{"formula": "LiOH (lithium hydroxide)", "sg": "P4/nmm, tetragonal", "xc": "BLYP", "volume [Å³ per atom]": 11, "lab value": "volume 9.08 Å³/atom (diffraction)"}
{"formula": "Bi₂ZnB₂O₇ (bismuth zinc oxyborate)", "sg": "Pba2, orthorhombic", "xc": "r2SCANh", "static permittivity": 20, "lab value": "static permittivity 36.8 (orthorhombic, single crystal, 298 K, component eps11, constant stress)"}
{"formula": "orthorhombic LuFeO3", "sg": "Pnma", "xc": "DFT (PBEsol)", "spin moment of Fe [μB]": 3.42, "lab value": "LuFeO3 (P63cm): ordered moment 2.84 μB (for Fe, 6 K, neutron diffraction)"}
{"formula": "L12 CoPt₃", "xc": "DFT-LDA", "elastic constant C33 [GPa]": 404, "elastic constant C44 [GPa]": 143, "elastic constant C66 [GPa]": 143, "lab value": "C44 102 GPa (L12 ordered (Cu3Au type), single crystal, 300 K, inelastic neutron scattering)"}
{"formula": "FeGa₃ (iron trigallide)", "sg": "P4₂/mnm, tetragonal", "xc": "revPBE+D3", "longitudinal speed of sound [km/s]": 5.49, "transverse speed of sound [km/s]": 3.23, "Debye temperature [K]": 426, "lab value": "Debye temperature 382 K (single crystal, calorimetric, T^3 term of heat capacity below 3 K)"}
{"formula": "Ta4AlC3", "sg": "P63/mmc", "xc": "OFR2", "remark": "the same as without the splitting, since it is a metal in OFR2", "highest phonon at Γ with LO-TO splitting [cm⁻¹]": 708}
{"formula": "YAu₃ intermetallic", "sg": "Pmmn, orthorhombic", "xc": "LAK", "energy of formation [eV per atom]": -0.7}
{"formula": "thallium niobium sulfide Tl₄Nb₂S₁₁", "sg": "P1̄, triclinic", "case": "on the r2SCAN+rVV10 structure", "xc": "PBE0", "calculated band gap [eV]": 2.5}
{"formula": "L21 Ni₂MnSn", "xc": "rev-vdW-DF2", "volume [Å³ per atom]": 14, "lab value": "volume 13.85 Å³/atom (diffraction)"}
{"formula": "heazlewoodite (trinickel disulfide)", "xc": "RPBE", "volume [Å³ per atom]": 14, "lab value": "volume 13.60 Å³/atom (diffraction)"}
{"formula": "cesium cadmium gold sulfide CsCdAuS₂", "sg": "Cmme, orthorhombic", "xc": "vdW-DF3-opt2", "energy of formation [eV per atom]": -0.8}
{"formula": "cobalt triantimonide skutterudite", "xc": "rVV10", "remark": "without LO-TO splitting", "top optical phonon [cm⁻¹]": 247, "lab value": "highest zone-centre phonon 275 cm⁻¹ (skutterudite, highest infrared-active F_u mode, far-infrared spectroscopy)"}
{"formula": "spinel mercury chromium sulfide", "xc": "optB86b-vdW", "lattice constant a [Å]": 10.261, "lab value": "a = 10.235 Å (spinel)"}
{"formula": "barium gadolinium indium selenide Ba₂GdInSe₅", "sg": "Cmc2₁, orthorhombic", "xc": "r2SCAN+D4", "remark": "in its own antiferromagnetic order", "net moment [μB per atom]": 0.0}
{"formula": "ilmenite-type nickel(II) titanate", "xc": "r2SCAN+D3", "calculated least direct gap [eV]": 2.42}
{"formula": "spinel zinc chromite", "xc": "LAK", "volume [Å³ per atom]": 11, "lab value": "volume 10.32 Å³/atom (298 K, diffraction)"}